6H-SiC in P63mc, started as P63mc (form 2) by rev-vdW-DF2 => K0 215 GPa [measured: bulk modulus 230.2 GPa (6H, pressure derivative fixed at 4, XRD)]
barium tantalum iridium oxide Ba2TaIrO6 in P4/mmm by DFT (PBEsol) => N(E) within ~0.2 eV of EF 0.270 states/eV per atom
zinc-blende AlAs in F-43m, biaxially strained by +1.5% in the (001) plane, cell otherwise fixed by GW (G0W0 from LDA) => calculated VBM–CBM gap 1.8 eV [measured: unstrained AlAs (F-43m): band gap 2.16 eV]
tungsten molybdenum tantalum sulfide WMoTa2S8 in P3m1, (0001) in-plane biaxial strain of -1% by PBE+D3(BJ) => lattice strain Δd/d0 of the (0001) planes 0.240 %
strontium cadmium osmium oxide SrCdOsO4 in I4mm by DFT (PBE) => N(E) within ~0.2 eV of EF 0.377 states/eV per atom
Sc2InN3 in P-3m1 by CHGNet 0.3.0 (machine-learned potential) => mean atomic volume 12 Å^3/atom
AuSbH4 in Cmmm, pressurized to 4.5 GPa by DFT (PBEsol) => N(E) within ~0.2 eV of EF 0.179 states/eV per atom
scandium bismuth gallium oxide ScBi2GaO6 in R3 by DFT (PBE) => formation energy per atom -1.9 eV/atom
lanthanum nickel titanium oxide La2NiTiO6 in P4/mmm by DFT-LDA => N(E) within ~0.2 eV of EF 0.186 states/eV per atom, degree of spin polarisation around EF 4.40 %
Ge3C in P-3m1 by GFN1-xTB (tight binding) => mean atomic volume 19 Å^3/atom
HfTi3O8 in Cm, -0.5% biaxial strain in the (100) plane by PW91 => energy difference ΔE with respect to the unstrained lattice 0.513 meV/atom, direction-averaged in-plane stress σip (positive for tension) -1.294 GPa
gallium aluminum nitride Ga3AlN4 in Pm, (001) in-plane biaxial strain of -3% by GFN1-xTB (tight binding) => mean atomic volume 12 Å^3/atom
SbB2N3 in C2/m by PET-OMat-S (machine-learned potential) (remark: doubtful: it relaxed to a cell whose proportions differ from the given one's by over 8%) => lowest zone-centre optic mode frequency (negative when imaginary) 64.04 1/cm
niobium chromium nitride Nb3CrN4 in Imm2, pressurized to 6 GPa by optB88-vdW => density of states at the Fermi energy 0.351 states/eV per atom
MgZnSiO4 in Imma, +2.4% uniaxial strain along [001], other dimensions held by DFT (PBEsol) => mean NN distance 1.794 angstrom, shortest O nearest-neighbour distance 1.675 angstrom, maximum first-shell O–neighbour separation r_max 1.682 angstrom
zirconium tantalum niobium nitride ZrTaNb4N6 in C2/m, (100) in-plane biaxial strain of +1% by DFT (r2SCAN) => maximum first-shell Zr–neighbour separation r_max 2.265 angstrom, lattice strain Δd/d0 of the (100) planes -0.967 %